## In3PAsSb (space group Imm2)
PET-MAD-S 1.6 (machine-learned potential) results
remark: without LO-TO splitting
highest optical phonon frequency at Γ: 287 cm-1

## HfO4Zr (space group P-4m2), P = 6 GPa
PET-OMAD-S (machine-learned potential) results
remark: without LO-TO splitting
highest optical phonon frequency at Γ: 668 cm-1

## K2O6TaV (space group Amm2)
MACE-MPA-0 (machine-learned potential) results
remark: without LO-TO splitting
highest optical phonon frequency at Γ: 795 cm-1

## MoS4W (space group P-6m2), +2% equibiaxial strain in (0001)
LDA results
remark: without LO-TO splitting
highest optical phonon frequency at Γ: 463 cm-1

## NTi
r²SCAN results
remark: without LO-TO splitting
highest optical phonon frequency at Γ: 520 cm-1

## Ge9Pb (space group Imm2)
PBE results
remark: without LO-TO splitting
highest optical phonon frequency at Γ: 263 cm-1

## N2VZr (space group P4/mmm)
PBEsol results
remark: without LO-TO splitting
highest optical phonon frequency at Γ: 585 cm-1

## CoGaNa2O4 (space group C2/m), +2.4% axial strain in the [010] direction
PBEsol results
remark: without LO-TO splitting
highest optical phonon frequency at Γ: 557 cm-1

## Ge2N8Si3Sn (space group Pm), +1% axial strain in the [001] direction
PBE results
remark: without LO-TO splitting
highest optical phonon frequency at Γ: 1007 cm-1

## Pd3Ta (space group Pm-3m)
WC results
remark: without LO-TO splitting
highest optical phonon frequency at Γ: 206 cm-1

## VS2, sheet, +1% biaxial strain in its plane
PBE results
remark: without LO-TO splitting
highest optical phonon frequency at Γ: 418 cm-1

## HfIn2O7W (space group Cm)
PET-OMat-S (machine-learned potential) results
remark: without LO-TO splitting
highest optical phonon frequency at Γ: 889 cm-1

## CsCl-type AuZn
PET-OMat-S (machine-learned potential) results
remark: without LO-TO splitting
highest optical phonon frequency at Γ: 129 cm-1

## PdSi2Tl2 (space group P-3m1)
PET-OMAD-S (machine-learned potential) results
remark: without LO-TO splitting
highest optical phonon frequency at Γ: 453 cm-1

## MgPb4S3Se2 (space group Cm)
PET-OMAD-S (machine-learned potential) results
remark: without LO-TO splitting
highest optical phonon frequency at Γ: 224 cm-1

## GeBi2Te4 (space group I-4m2)
SevenNet-0 (machine-learned potential) results
remark: without LO-TO splitting
highest optical phonon frequency at Γ: 102 cm-1
expt.: GeBi2Te4 (R-3m): highest zone-centre phonon = 152 cm⁻¹ (single crystal, 300 K, Raman scattering)

## CdCl4Zn (space group I-4)
PBEsol results
remark: without LO-TO splitting
highest optical phonon frequency at Γ: 281 cm-1

## CdHgZn2S4 (space group P3m1), on the lattice of MgHgZn2S4
PBE results
remark: without LO-TO splitting
highest optical phonon frequency at Γ: 334 cm-1

## epsilon-FeSi (space group P2_13), +0.8% equibiaxial strain in (001)
SevenNet-l3i5 (machine-learned potential) results
remark: without LO-TO splitting
highest optical phonon frequency at Γ: 384 cm-1
expt.: unstrained FeSi (cubic B20, P213): highest zone-centre phonon = 436 cm⁻¹ (Raman scattering)

## As2CoMnV2 (space group R3m), -4.5% equibiaxial strain in (11-20)
PET-OMat-S (machine-learned potential) results
remark: without LO-TO splitting
highest optical phonon frequency at Γ: 368 cm-1

## rocksalt BaS (space group Fm-3m)
PET-OMat-S+D3(BJ) (machine-learned potential) results
remark: without LO-TO splitting
highest optical phonon frequency at Γ: 147 cm-1
expt.: highest zone-centre phonon = 150 cm⁻¹ (infrared reflection TO mode)

## SnP (space group I4mm), -3% biaxial strain in the (001) plane, other dimensions held
PET-MAD-S 1.6 (machine-learned potential) results
remark: without LO-TO splitting
highest optical phonon frequency at Γ: 285 cm-1

## S2V3 (space group R32)
PET-OMat-S (machine-learned potential) results
remark: without LO-TO splitting
highest optical phonon frequency at Γ: 412 cm-1

## AlBN2 (space group R3m), +1% (0001) biaxial strain, out-of-plane dimension fixed
PBE results
remark: without LO-TO splitting
highest optical phonon frequency at Γ: 999 cm-1